DFT results

Task: estimate the DFT-PBE result for potassium monoferrite [Pna2₁].
Answer: formation enthalpy -1.5 eV/atom
As measured, KFeO2 (Pbca) has a formation enthalpy of -691 kJ/mol (298 K, thermochemical tables).

Q: What does HSEsol give for RbLaHf₂O₆ [R3]?
A: The formation enthalpy is -3.4 eV/atom.